Simulation summary

Compound & Space group & Case & Theory & Remark & Highest-frequency Γ mode without LO–TO splitting [1/cm] & experimental value \\
\hline
C1 N1 Nb1 Ti1 & P-6m2 & - & DFT (PBEsol) & without LO-TO splitting & 701 & - \\
fluorite MgF2 & Fm-3m & -3% uniaxial strain along [110] & DFT (PBE) & without LO-TO splitting & 388 & unstrained MgF2 (rutile, P42/mnm): highest zone-centre phonon 511.2 cm⁻¹ (single crystal, 300 K, Raman spectroscopy) \\
LaB6 & Pm-3m & on the lattice of CaB6 & MACE-MPA-0 (machine-learned potential) & without LO-TO splitting & 1303 & unstrained LaB6 (Pm-3m): highest zone-centre phonon 1256 cm⁻¹ (single crystal, A1g mode, highest of the Raman-active modes, Raman scattering) \\
tetragonal indium(II) telluride & I4/mcm & -2.25% uniaxial strain parallel to [110] & vdW-DF-C09 & without LO-TO splitting & 185 & - \\
ScAg2 & P6/mmm & at 3 GPa & DFT (r2SCAN) & without LO-TO splitting & 188 & - \\
Cd2 S2 Se1 Zn1 & I-4m2 & -1% (001) biaxial strain & PET-OMat-S (machine-learned potential) & without LO-TO splitting & 285 & - \\
ScI3O9 & P63 & - & SevenNet-0 (machine-learned potential) & without LO-TO splitting & 792 & - \\
Ag3 In1 O2 & Cmce & - & DFT (PBEsol) & without LO-TO splitting & 508 & - \\
As1 Cs1 I2 Sr2 & P-6m2 & - & DFT (PBEsol) & without LO-TO splitting & 167 & - \\
α-gallium mononitride & - & - & SevenNet-0 (machine-learned potential) & without LO-TO splitting & 633 & highest zone-centre phonon 692 cm⁻¹ (300 K, inelastic x-ray scattering) \\
ordered Ca0.5Sr0.5HfO3 & P4/mmm & - & SevenNet-0 (machine-learned potential) & without LO-TO splitting & 798 & - \\
Sb3AlB2P6 & P31m & - & PET-MAD-S 1.6 (machine-learned potential) & without LO-TO splitting & 608 & - \\
magnesium germanium nitride & R3m & - & DFT (PBE) & without LO-TO splitting & 794 & - \\
Nb1 O6 Sn2 & P-3m1 & - & MACE-MPA-0 (machine-learned potential) & doubtful: it relaxed to a cell whose proportions differ from the given one's by over 8%; without LO-TO splitting & 600 & - \\
Ge2 Ni1 Pd1 & P21/m & - & PET-OMat-S (machine-learned potential) & without LO-TO splitting & 246 & - \\
Ni1 Pd1 Si2 & P4mm & at 1.5 GPa & DFT (PBEsol) & without LO-TO splitting & 396 & - \\